DFT results

We ran rVV10 on Pb$_2$ZnO$_2$Cl$_2$ (space group C2/m) (remark: without LO-TO splitting) and found that its maximum zone-center phonon frequency (no LO-TO splitting) is 576 1/cm. When AlCu (space group P6/mmm) is calculated with SevenNet-0 (machine-learned potential) (remark: without LO-TO splitting), the maximum zone-center phonon frequency (no LO-TO splitting) is 350 1/cm. We ran GGA-PBEsol on Ba$_2$PtAu (space group Amm2) (at 3 GPa) (remark: without LO-TO splitting) and found that its maximum zone-center phonon frequency (no LO-TO splitting) is 120 1/cm. We ran BEEF-vdW on BeZn$_4$S$_5$ (space group I$\bar{4}$m2) (remark: without LO-TO splitting) and found that its maximum zone-center phonon frequency (no LO-TO splitting) is 543 1/cm. We ran LDA on NbO (space group Pm$\bar{3}$m) (remark: without LO-TO splitting) and found that its maximum zone-center phonon frequency (no LO-TO splitting) is 529 1/cm. When tetragonal Cu$_2$CdGeSe$_4$ (uniaxial ε_[100] = +1.6%, ε$_⊥$ = 0) is calculated with r²SCAN (remark: without LO-TO splitting), the maximum zone-center phonon frequency (no LO-TO splitting) is 257 1/cm. Measurements on unstrained Cu2CdGeSe4 (Pmn21) find a highest zone-centre phonon of 277 cm⁻¹ (powder, 295 K, micro-Raman). We ran r²SCAN on GaAl2P3 (space group P3m1) (at 2 GPa) (remark: without LO-TO splitting) and found that its maximum zone-center phonon frequency (no LO-TO splitting) is 464 1/cm. When Mg$_8$Cu$_2$AlZn (space group P422) ([001] axis strained uniaxially by +1%) is calculated with GGA-PBEsol (remark: without LO-TO splitting), the maximum zone-center phonon frequency (no LO-TO splitting) is 302 1/cm. We ran PET-OMAD-S (machine-learned potential) on ordered Sc₃Al₀.₅Ga₀.₅Si₂ (space group C2/m) (-0.8% biaxial strain in the (001) plane) (remark: without LO-TO splitting) and found that its maximum zone-center phonon frequency (no LO-TO splitting) is 393 1/cm. When CoB (space group Pnma) ((010) plane strained biaxially by +1.5%) is calculated with r²SCAN (remark: without LO-TO splitting), the maximum zone-center phonon frequency (no LO-TO splitting) is 757 1/cm. We ran GGA-PBEsol on KNbS$_2$ (space group P6$_3$/mmc) (remark: without LO-TO splitting) and found that its maximum zone-center phonon frequency (no LO-TO splitting) is 415 1/cm. We ran GGA-PBEsol on B$_3$AlP$_2$Sb$_2$ (space group P3m1) (remark: without LO-TO splitting) and found that its maximum zone-center phonon frequency (no LO-TO splitting) is 769 1/cm. We ran PET-OMAD-S (machine-learned potential) on NbMo$_3$ (space group P4/mmm) (remark: without LO-TO splitting) and found that its maximum zone-center phonon frequency (no LO-TO splitting) is 242 1/cm. We ran HSE06 on MgIr2Sn2 (space group P-3m1) (+1.5% biaxial strain in the (11-20) plane, other dimensions held) (remark: without LO-TO splitting) and found that its maximum zone-center phonon frequency (no LO-TO splitting) is 292 1/cm. We ran r²SCAN on KO3Cl phase II (space group R3m) (remark: without LO-TO splitting) and found that its maximum zone-center phonon frequency (no LO-TO splitting) is 913 1/cm. Experimentally, KO3Cl (P21/m) has a highest zone-centre phonon of 982 cm⁻¹ (Raman). We ran SevenNet-l3i5 (machine-learned potential) on In$_2$Y$_6$Ga$_3$Si (space group I4mm) (remark: without LO-TO splitting) and found that its maximum zone-center phonon frequency (no LO-TO splitting) is 237 1/cm. When RuCuBi$_2$O$_6$ (space group R3) is calculated with r²SCAN (remark: not the ground state; doubtful; without LO-TO splitting), the maximum zone-center phonon frequency (no LO-TO splitting) is 585 1/cm. When BiSCl (space group P3m1) (in the BiSBr lattice) is calculated with vdW-DF3-opt1 (remark: without LO-TO splitting), the maximum zone-center phonon frequency (no LO-TO splitting) is 255 1/cm. We ran LDA on BiSAt (space group P21/m) (+3% uniaxial strain along [100]) (remark: without LO-TO splitting) and found that its maximum zone-center phonon frequency (no LO-TO splitting) is 248 1/cm. When Na$_3$TeF (space group Pm$\bar{3}$m) ((001) plane strained biaxially by -1.6%) is calculated with WC (remark: without LO-TO splitting), the maximum zone-center phonon frequency (no LO-TO splitting) is 284 1/cm. When Cs$_2$NaCdF$_6$ (space group Fm$\bar{3}$m) is calculated with AM05 (remark: without LO-TO splitting), the maximum zone-center phonon frequency (no LO-TO splitting) is 392 1/cm. We ran HSE06 on Zr4RuCu (space group Cmmm) (+0.5% biaxial strain in the (100) plane) (remark: without LO-TO splitting) and found that its maximum zone-center phonon frequency (no LO-TO splitting) is 233 1/cm. When LaInO$_3$ (space group P6$_3$/mmc) is calculated with r²SCAN (remark: without LO-TO splitting), the maximum zone-center phonon frequency (no LO-TO splitting) is 636 1/cm. When Ti$_3$NiN (space group Cmcm) is calculated with PET-OMat-S (machine-learned potential) (remark: without LO-TO splitting), the maximum zone-center phonon frequency (no LO-TO splitting) is 566 1/cm. When Ta5Pd2 (space group I4/mmm) (+1.6% biaxial strain in the (001) plane) is calculated with r²SCAN (remark: without LO-TO splitting), the maximum zone-center phonon frequency (no LO-TO splitting) is 184 1/cm. When Pt5Sn (space group P-62m) is calculated with r²SCAN (remark: without LO-TO splitting), the maximum zone-center phonon frequency (no LO-TO splitting) is 172 1/cm. We ran r²SCAN on MgY$_2$SnO$_6$ (space group R$\bar{3}$) (remark: without LO-TO splitting) and found that its maximum zone-center phonon frequency (no LO-TO splitting) is 675 1/cm. When YAlF$_6$ (space group Fm$\bar{3}$m) ((001) plane strained biaxially by +3%) is calculated with GGA-PBEsol (remark: without LO-TO splitting), the maximum zone-center phonon frequency (no LO-TO splitting) is 609 1/cm. When BGa$_3$P$_3$Sb (space group P3m1) is calculated with PET-MAD-S 1.6 (machine-learned potential) (remark: without LO-TO splitting), the maximum zone-center phonon frequency (no LO-TO splitting) is 700 1/cm. When TlPN$_2$ (space group Fd$\bar{3}$m) is calculated with PET-MAD-S 1.6 (machine-learned potential) (remark: without LO-TO splitting), the maximum zone-center phonon frequency (no LO-TO splitting) is 1265 1/cm. We ran GGA-PBEsol on La6As2SbBi3 (space group C2/m) (at 3 GPa) (remark: without LO-TO splitting) and found that its maximum zone-center phonon frequency (no LO-TO splitting) is 159 1/cm. We ran GGA-PBEsol on In$_2$AlP$_2$N (space group Cm) (remark: without LO-TO splitting) and found that its maximum zone-center phonon frequency (no LO-TO splitting) is 664 1/cm.